First-principles data

Sr₄MoFe₃O₁₂ (P4/mmm, no. 123), under uniaxial strain of +1.5% in the [100] direction by DFT (PBEsol) => magnetization M 0.51 μB per atom
CoNiB (Ima2, no. 46) by DFT (PBEsol) => magnetization M 0.27 μB per atom
Cs₃FeZn₂F₉ (P6₃/mmc, no. 194) by DFT (r2SCAN) => magnetization M 0.27 μB per atom
CdMn₃Te₄ (P3̄m1, no. 164), magnetic ordering: ferromagnetic by vdW-DF-C09 => magnetization M 1.61 μB per atom
MnFePdNi5 (Amm2), -3% biaxial strain in the (001) plane by DFT (PBE) => magnetization M 1.21 μB per atom
Sc2CrFeO6 (R3) by DFT (PBE) => magnetization M 0.20 μB per atom
Ti₂VCo₃ (P3m1, no. 156), under an applied pressure of 6 GPa by DFT (PBE) => magnetization M 0.19 μB per atom
Co₃RuSi₄ (R3, no. 146) by DFT-LDA => magnetization M 0.00 μB per atom
FePt (R-3m), spins alternating (10-11) planes by DFT (PBE) => magnetization M 0.00 μB per atom [expt.: FePt (L1_0, P4/mmm): saturation moment per atom 1.7 μB (approximate value, magnetometry)]
VAu₄ (I4/m, no. 87), +2.4% biaxial strain parallel to (110), zero out-of-plane strain by DFT (PBE) => magnetization M 0.43 μB per atom [expt.: unstrained VAu4 (I4/m): saturation moment per atom 0.2013 μB (pulsed-field magnetization)]
BaSrMn₂O₆ (P6̄m2, no. 187), opposite spins on successive (0001) layers by DFT (r2SCAN) => magnetization M 0.00 μB per atom
rhombohedral BiFeO3 (R3c), -2.25% biaxial strain in the (0001) plane, other dimensions held by hybrid DFT (HSE06) => magnetization M 0.00 μB per atom [expt.: BiFeO3 (perovskite): saturation moment per atom 0.01 μB (in a saturating field, 5 K, weak ferromagnetism of canted antiferromagnet, epitaxial film, SQUID magnetometry)]
CeCoSi (P4/nmm, no. 129) by DFT (PBEsol) => magnetization M 0.40 μB per atom
Mn₂Bi₃O₇ (Cmc2₁, no. 36) by DFT (r2SCAN) => magnetization M 0.75 μB per atom
CsVMo₂O₈ (P3̄m1, no. 164), under an applied pressure of 4 GPa by PBE+U => magnetization M 0.17 μB per atom
Mn₂ReCSn (P4/mmm, no. 123), +0.5% (001) biaxial strain by PW91 => magnetization M 0.59 μB per atom
MnFe (P4/nmm, no. 129), +1.5% biaxial strain parallel to (001), zero out-of-plane strain by DFT-LDA => magnetization M 1.47 μB per atom
VAsCl (P3m1) by PBE+D2 => magnetization M 0.07 μB per atom
CoZnO₂ (P3m1, no. 156), +1.5% (0001) biaxial strain by DFT (PBEsol) (remark: not the ground state) => magnetization M 0.76 μB per atom
Co₆Cd₂CN (P4/mmm, no. 123) by PW91 => magnetization M 0.58 μB per atom
fcc nickel by rev-vdW-DF2 => magnetization M 0.64 μB per atom [expt.: saturation moment per atom 0.61 μB (fcc)]
NaCr3F10 (Fdd2) by DFT (r2SCAN) => magnetization M 0.21 μB per atom
La₃Ga₅MnO₁₄ (P321, no. 150) by DFT (r2SCAN) => magnetization M 0.13 μB per atom
SrMn₂As₂ (P3̄m1, no. 164), +2% (0001) biaxial strain by DFT-LDA (remark: not the ground state) => magnetization M 0.91 μB per atom
MoVS₂Se₂ (P6̄m2, no. 187) by PBE+rVV10L => magnetization M 0.11 μB per atom
FeTe (iron telluride) (Fm3̄m, no. 225) by DFT (PBEsol) (remark: not the ground state) => magnetization M 1.27 μB per atom
GdVO4 (I41/amd), -2% biaxial strain in the (110) plane by LAK => magnetization M 1.17 μB per atom
NiAu (P4/mmm), spins alternating (001) planes by r²SCAN+rVV10 => magnetization M 0.00 μB per atom
CoNi3 (I4/mmm), +1% uniaxial strain along [001] by WC => magnetization M 0.90 μB per atom [expt.: unstrained CoNi3 (alloy, Fm-3m): saturation moment per atom 0.9625 μB (magnetic induction)]
FeVS2Se2 (P-6m2), on the lattice of FeTaS2Se2 by rVV10 => magnetization M 0.36 μB per atom
Mn2SeTe, sheet by DFT (PBEsol) => magnetization M 0.70 μB per atom
CsRbFeO₂ (P2₁2₁2₁, no. 19) by DFT (r2SCAN) => magnetization M 0.00 μB per atom